First-principles data

KAlSi (space group F-43m) was studied in PBEsol+D3(BJ), where its cell volume per atom equals 23.5 Å^3/atom.

Within GW (G0W0 from PBE), γ-CuBr (space group F-43m) (at a pressure of 1 GPa) is found to have a calculated band gap of 1.34 eV. In the lab, CuBr (zincblende, F-43m) at ambient pressure shows a band gap of 3.1 eV (low-temperature data where available).

Within PBEsol, AlB2-type ZrB2 is found to have a density of states N(E) averaged over approximately EF ± 0.4 eV of 0.089 states/eV per atom, an arithmetic mean of the Voigt and Reuss shear moduli of 242.1 GPa, an E_VRH of 549.3 GPa, a C11 of 587.6 GPa, a C12 of 55.82 GPa and a C13 of 130.4 GPa. Experiment gives it a shear modulus of 220 GPa (ceramic, >95% dense), a Young's modulus of 503 GPa (297 K), a C11 of 568 GPa (hexagonal), a C12 of 57 GPa (hexagonal) and a C13 of 121 GPa (hexagonal).

2H-ZnS ((11-20) biaxial strain, ε = -2%) was studied in PET-OMat-S+D3(BJ) (machine-learned potential), where its cell volume per atom equals 19.1 Å^3/atom. In the lab, unstrained ZnS (P63mc) shows a volume of 19.81 Å³/atom (diffraction).

wurtzite Si0.5Ge0.5 (under biaxial strain of -2.4% in the (0001) plane, other dimensions fixed) was studied in r²SCAN, where its average nearest-neighbor distance equals 2.353 angstrom, its shortest Ge–neighbor distance in the first coordination shell equals 2.353 angstrom and its longest center-to-vertex distance in the Ge coordination polyhedron equals 2.391 angstrom.

Within PET-OMat-S (machine-learned potential), Al2AsSb (space group P-4m2) (-1% biaxial strain in the (001) plane) is found to have a lowest optical phonon frequency at Γ (imaginary shown as negative) of 75.86 cm⁻¹.

Within r²SCAN, YTaO4 (space group I-4m2) is found to have a mh* (harmonic average over directions) of 2.812 m0.

Within PBE, LaCl3 (space group Fm-3m) is found to have a formation enthalpy of -2.09 eV per atom. Measurements on LaCl3 (P63/m) find a formation enthalpy of -253.1 kcal/mol (298 K).

Within PBEsol, BaGe (space group Cmcm) (in the BaSi lattice) (remark: doubtful) is found to have a ρ(300 K) of 64.7 micro-ohm cm.

Within PBE0, zinc-blende AlSb (at a pressure of 2 GPa) is found to have a calculated band gap of 2.49 eV. In experiments on AlSb (zincblende, F-43m) at ambient pressure, the band gap is 1.6 eV (0 K).

Within PET-OMAD-S (machine-learned potential), pyrite-type RuS2 is found to have a cell volume per atom of 14.5 Å^3/atom. When it is measured, the volume is 14.72 Å³/atom (diffraction).

beta′-MgAg was studied in PBEsol, where its a-axis length equals 3.282 angstrom, its mass density equals 6.208 g/cm^3 and its average nearest-neighbor distance equals 2.842 angstrom. As measured, MgAg (Pm-3m) has a = 3.31 Å (β', powder, 295 K, slightly Ag-rich, 17.34 wt% Mg, X-ray diffraction) and a density of 6.033 g/cm³ (beta', single crystal, 300 K).

B2NP (space group P3m1) (under uniaxial strain of +2.4% in the [1-100] direction, other dimensions fixed) was studied in GW (G0W0 from PBE), where its calculated direct band gap equals 1.632 eV.

TiGeSi (space group Fdd2) was studied in revPBE (remark: doubtful: it includes the strain energy of another functional's geometry), where its formation enthalpy equals -0.43 eV per atom.

Within PBEsol, TiWN (space group P4/nmm) is found to have a density of states N(E) averaged over approximately EF ± 0.2 eV of 0.801 states/eV per atom, an arithmetic mean of the Voigt and Reuss shear moduli of 110.3 GPa, an E_VRH of 289.4 GPa, a C11 of 450.8 GPa, a C12 of 228.5 GPa and a C13 of 163.2 GPa.

Within LDA, Zn2TeS (space group P-4m2) is found to have a ΔE_mix vs. F-43m ZnTe and F-43m ZnS of 65.30 meV atom⁻¹.